DFT results

- trigonal WMoS₂Se₂ in P3m1, trigonal: PET-OMat-S+D3(BJ) (machine-learned potential) cell volume per atom 19 A^3/atom
- LaBi2FeO6 in R3, at 20 GPa: GGA-PBEsol cell volume per atom 13 A^3/atom
- cubic NaPbI₃ in Pm3̄m, cubic: GGA-PBE cell volume per atom 51 A^3/atom
- rhombohedral Sc₄Te₃ in R3̄m, rhombohedral: PET-OMat-S (machine-learned potential) cell volume per atom 26 A^3/atom
- monoclinic ordered Hf₀.₅Zr₀.₅O₂ in Pc, monoclinic: GGA-PBE cell volume per atom 11 A^3/atom
- tetragonal ScNbO₄ in P4̄m2, tetragonal: PET-OMat-S (machine-learned potential) cell volume per atom 11 A^3/atom
- Fe5Co3Pt2 in P4/mmm: PET-OMat-S (machine-learned potential) cell volume per atom 12 A^3/atom
- hexagonal ZrRuN₂ in P6̄m2, hexagonal: MACE-MPA-0 (machine-learned potential) cell volume per atom 11 A^3/atom
- LaAlO3 in P3m1: RPBE cell volume per atom 14 A^3/atom [measured: LaAlO3 (Pm-3m): volume = 11.11 Å³/atom (diffraction)]
- monoclinic ordered Sn₀.₈₇₅Si₀.₁₂₅ in Cm, monoclinic: GGA-PBE cell volume per atom 35 A^3/atom
- orthorhombic Ga₂AlAs₃ in Imm2, orthorhombic, +1% biaxial strain in the (001) plane: PET-OMAD-S+D3(BJ) (machine-learned potential) cell volume per atom 22 A^3/atom
- orthorhombic Na₂LiCr₄O₈ in Pmmn, orthorhombic: PBE+U cell volume per atom 11 A^3/atom